DFT results

Calculations on SnGe (Fmmm) with DFT (PBE) yield an average volume per atom of 24.0 Å3/atom. With MACE-MPA-0 (machine-learned potential), we obtain for Cr3Mo (Fm-3m) an average volume per atom of 13.0 Å3/atom. Calculations on Sr2ZrTiO6 (P4/m) with rigid-ion Morse (force field) yield an average volume per atom of 13.2 Å3/atom. As measured, Rb2SnI6 (Fm-3m) has a volume of 43.36 Å³/atom (diffraction). Calculations on cubic Rb2SnI6 with DFT (PBEsol) yield an average volume per atom of 41.8 Å3/atom. Calculations on Zn3SSe2 (P3m1) with DFT (PBE) yield an average volume per atom of 22.3 Å3/atom. Calculations on CuAl4 (I4/m) with MACE-MPA-0 (machine-learned potential) yield an average volume per atom of 15.4 Å3/atom. With DFT (PBEsol), we obtain for PtZnSi2 (P-3m1) an average volume per atom of 16.4 Å3/atom. Calculations on SnGeBiSb3Te8 (Pm) with MACE-MPA-0 (machine-learned potential) yield an average volume per atom of 31.7 Å3/atom.